DFT results

CdLi2SiTe4 (I-42m) by DFT (PBEsol) → shear modulus (Hill average) 10.12 GPa, Young's modulus (Hill average) 27.29 GPa, elastic constant C11 43.32 GPa, elastic constant C12 29.84 GPa, elastic constant C13 22.86 GPa
YbNi2As2 (I4/mmm), -1% biaxial strain in the (100) plane by MS-B86bl → volume 16 Å³ per atom
BaGa2B2O7 (Cmcm), -4.5% biaxial strain in the (001) plane by DFT (PBEsol) → volume 12 Å³ per atom [experiment: unstrained BaGa2B2O7 (Cmcm): volume = 12.36 Å³/atom (diffraction)]
CeMgPO (R-3m) by MACE-MPA-0 (machine-learned potential) → elastic constant C44 56.81 GPa, Poisson's ratio (Hill average) 0.256, longitudinal speed of sound in a polycrystal 5.538 km/s, transverse speed of sound in a polycrystal 3.173 km/s, elastic Debye temperature 393.5 K
carbon ditelluride (R-3c) by HSE06+D3(BJ) → theoretical band gap 1.5 eV
RuCo4Ni intermetallic (P3m1) by r2SCAN meta-GGA → net moment 1.3 μB per atom
ScMnTiSi2 (scandium manganese titanium silicide) (C2/m) by PET-OMat-S (machine-learned potential) (remark: without LO-TO splitting) → top optical phonon 445 cm⁻¹
In5PAs4 (I4/mmm) by LAK → density of states within about 0.2 eV of the Fermi level 0.481 states/eV per atom
TiVCr2N4 (titanium vanadium chromium nitride) (Pmmm), under an applied pressure of 2 GPa by HSE06 hybrid DFT (remark: doubtful) → theoretical band gap 0.0 eV
Hf2S3Te (P3m1), at the lattice parameters of Pt2S3Te by HSE06+D3(BJ) (remark: doubtful: it relaxed to a cell whose proportions differ from the given one's by over 8%) → theoretical band gap 0.0 eV
Nb2NiBi intermetallic (P21/m), biaxial ε∥ = +0.5%, (010) plane by HSEsol+SOC → volume 18 Å³ per atom
Zr2VW3 (P4/mmm) by rev-vdW-DF2 (remark: doubtful: it includes the strain energy of another functional's geometry) → energy of formation 0.2 eV per atom
BSeS (P-1) by r2SCAN+D3(BJ) → hole mass (harmonic mean over directions) 0.815 m_e, shear modulus (Hill average) 10.10 GPa, Young's modulus (Hill average) 24.71 GPa, Poisson's ratio (Hill average) 0.223
CsAlS2 (C2/c), on the lattice of CsAlSe2 by HSE06 hybrid DFT → theoretical band gap 4.1 eV
Hg2Zn2SSe3 (P3m1) by DFT (PBEsol) → volume 25 Å³ per atom
SbNiO3 (Pnma) by DFT (PBEsol) (remark: not the ground state) → density of states within about 0.4 eV of the Fermi level 0.453 states/eV per atom, spin polarisation near the Fermi level -4.54 %, largest spin moment on one atom 0.721 μB
HfPo (Fm-3m) by r2SCAN+SOC → density of states within about 0.2 eV of the Fermi level 1.028 states/eV per atom, energy relative to the NiAs type structure 471.0 meV/atom
InScSe2 (indium scandium selenide) (P4/mmm) by DFT (PBEsol) → bulk modulus 64 GPa
MgAgHg2Te4 (magnesium silver mercury telluride) (Ama2) by HSEsol → volume 33 Å³ per atom
HfMoWN3 (hafnium molybdenum tungsten nitride) (Imm2), under an applied pressure of 5 GPa by DFT (PBEsol) → density of states within about 0.2 eV of the Fermi level 0.479 states/eV per atom
Ga3NAs2 (I-4m2), biaxial ε∥ = +0.8%, (001) plane by HSE06 hybrid DFT → theoretical band gap 0.3 eV
Nb7Mo intermetallic (P4/mmm), biaxial ε∥ = +1.5%, (110) plane by GFN1-xTB (tight binding) → energy relative to the unstrained cell 4.367 meV/atom, mean in-plane stress, positive in tension 2.278 GPa
MnCo2Ni5 intermetallic (Cmmm) by DFT (PBEsol) → density 9.152 g/cm³, mean distance to the nearest neighbour 2.438 Å, lattice constant a 4.897 Å, lattice constant b 7.045 Å, lattice constant c 4.904 Å, mean distance from the Co site to its 12 nearest neighbours 2.464 Å
SnSi4C5 (P3m1) by r2SCAN meta-GGA → volume 11 Å³ per atom
Ti4ZrSe10 (titanium zirconium selenide) (P-3m1) by optPBE-vdW → volume 24 Å³ per atom
LaAgIn5 (P4/mmm), -1.5% biaxial strain in the (001) plane by HSE06 hybrid DFT → volume 26 Å³ per atom
Mn5Al intermetallic (Cmmm) by DFT (PBEsol) → lattice constant a 3.880 Å, lattice constant b 8.802 Å, lattice constant c 3.885 Å, density 7.551 g/cm³, mean distance to the nearest neighbour 2.380 Å
Mo6Al7 intermetallic (R-3m) by HLE17 → density of states within about 0.4 eV of the Fermi level 0.603 states/eV per atom
MnCo2PtNi4 intermetallic (P4/mmm) by PBEsol+SOC → net moment 1.1 μB per atom
NpAl3 intermetallic (Pm-3m), ε = +4.5% along [110], all other strain components zero by DFT (PBEsol) (remark: not the ground state) → net moment 1.0 μB per atom
HfZrTaTe6 (hafnium zirconium tantalum telluride) (Cm) by r2SCAN+D3(BJ) → density 7.648 g/cm³, mean distance to the nearest neighbour 2.837 Å, lattice constant a 15.14 Å, lattice constant b 3.866 Å, lattice constant c 9.539 Å, β of the conventional cell 109.0 °
MnIrO4 (P21) by HSE06+D3(BJ) (remark: doubtful) → net moment 0.3 μB per atom